formula & space group & case & theory & remark & result & experiment \\
\hline
tetragonal Mg5Zn2O7 & I4/mmm, #139 & - & DFT (PBEsol) & - & formation energy per atom -2.42 eV/atom & - \\
monoclinic LaScInN3 & P2/m, #10 & - & DFT (PBEsol) & - & volume 14.0 A^3/atom & - \\
bct Si & I4/mmm, #139 & +1.5% [001] uniaxial strain & hybrid DFT (HSE06) & doubtful & theoretical band gap 0.69 eV & unstrained Si (α): band gap 1.1 eV \\
tetragonal LiCo2GaO4 & I-42m, #121 & - & hybrid DFT (HSE06) & - & lowest zone-centre optic mode frequency (negative when imaginary) 179.8 cm⁻¹ & - \\
hexagonal ordered Ba0.875Sr0.125O & P-6m2, #187 & - & DFT (r2SCAN) & - & directional harmonic mean hole mass ⟨1/m_h*⟩⁻¹ 0.955 mₑ; maximum zone-centre phonon frequency ω_max of the modelled cell 441.0 cm⁻¹; formation energy referenced to the P63/mmc phases of BaO and SrO 11.24 meV per atom & - \\
AlGa3P2Sb2 & C2 & - & DFT (r2SCAN) & without LO-TO splitting & top zone-centre optical mode 422 cm⁻¹ & - \\
orthorhombic Ba2NaO3 & Immm, #71 & - & DFT (PBEsol) & - & volume 18.0 A^3/atom & - \\
orthorhombic ordered In0.8Al0.2P & Imm2, #44 & - & DFT (PBEsol) & - & incompressibility 70 GPa & - \\
rhombohedral BaRhSi2 & R-3m, #166 & - & DFT (r2SCAN) & - & phonon-induced electrical resistivity parallel to the basal plane at 300 K 44.09 uOhm cm; ρ_ph(300 K) along c 132.4 uOhm cm; λ_e-ph 0.924; conduction-electron mean free path at 300 K 2.522 nm & - \\
ilmenite LiNbO3 & - & (0001) biaxial strain, ε = +1% & DFT (r2SCAN) & - & volume 11.3 A^3/atom & unstrained LiNbO3 (R-3): volume 11.26 Å³/atom (diffraction) \\
tetragonal NaAlI4 & I-4, #82 & - & DFT (r2SCAN) & - & ρ_calc 3.248 g/cm³; mean distance to the closest neighbouring atom 2.649 angstrom; lattice constant a 7.240 angstrom; lattice parameter c 10.88 angstrom; average distance from the Na site to its 4 nearest neighbors 3.117 angstrom & - \\
orthorhombic ordered Si0.5Ge0.5 & Fmmm, #69 & pressure: 3 GPa & M06-SX & - & theoretical band gap 0.28 eV & Si0.5Ge0.5 (alloy, amorphous): optical gap 1.43 eV (film, hydrogenated a-Si,Ge:H, about 50 at.% Ge, magnetron sputtered, Tauc plot) \\
orthorhombic ZrO2 & Pbca, #61 & - & DFT (r2SCAN) & - & static k value 21.6 & ZrO2 (phase not stated): static permittivity 25 (approximate value) \\
trigonal Cd5ZnS4Te2 & P3m1, #156 & - & Stillinger-Weber (force field) & - & C44 27.48 GPa; isotropic Poisson ratio (VRH) 0.292; aggregate compressional wave velocity V_P 4.388 km/s; transverse elastic wave velocity in the polycrystal 2.376 km/s; Debye temperature Θ_D from the average sound velocity 264.8 K & - \\
trigonal In3Al3As2Sb4 & P3m1, #156 & keeping the In3Al3P2Sb4 lattice & PET-MAD-S 1.6 (machine-learned potential) & without LO-TO splitting & top zone-centre optical mode 357 cm⁻¹ & - \\
Zr2PdSi2 & Immm & - & MACE-MPA-0 (machine-learned potential) & - & volume 17.0 A^3/atom & - \\
tetragonal BaMgAu & P4/nmm, #129 & - & hybrid DFT (HSE06) & - & lowest zone-centre optic mode frequency (negative when imaginary) 41.80 cm⁻¹ & - \\
orthorhombic ordered Ba0.5Sr0.5MnSnSb & Amm2, #38 & - & MACE-MPA-0 (machine-learned potential) & - & transverse elastic wave velocity in the polycrystal 1.655 km/s; Debye temperature Θ_D from the average sound velocity 181.6 K & - \\
monoclinic Bi2Ti4O11 & C2/m, #12 & +0.5% [010] uniaxial strain & DFT (r2SCAN) & - & theoretical band gap 2.50 eV & unstrained Bi2Ti4O11 (monoclinic, C2/c): optical gap 3.24 eV (powder, UV-Vis diffuse reflectance) \\
Ta2O5 & C2/m & - & DFT (r2SCAN) & doubtful: a label or description may not fit the structure that was computed & volume 17.5 A^3/atom & Ta2O5 (Pmmm): volume 12.73 Å³/atom (diffraction) \\
Fr6Se2IBr & P-6m2 & +2% biaxial strain in the (0001) plane & DFT (r2SCAN) & - & ΔE vs. the undeformed cell 1.944 meV per atom; ⟨σ_∥⟩ (tension positive) 0.251 GPa & - \\
VNO & P21/c & - & DFT (PBEsol) & - & directional harmonic mean hole mass ⟨1/m_h*⟩⁻¹ 0.732 mₑ; G_Hill 118.2 GPa; VRH Young's modulus 307.5 GPa; isotropic Poisson ratio (VRH) 0.301; aggregate compressional wave velocity V_P 9.029 km/s & - \\
rhombohedral ordered Cd0.4Zn0.6O & R3m, #160 & - & hybrid DFT (HSE06) & - & formation energy per atom -1.28 eV/atom & - \\
beta-cristobalite SiO2 & I-42d, #122 & +3.6% [110]/[001] shear strain & PET-OMat-S (machine-learned potential) & - & ΔE vs. the undeformed cell 2.036 meV per atom; tangential stress 1.022 GPa & - \\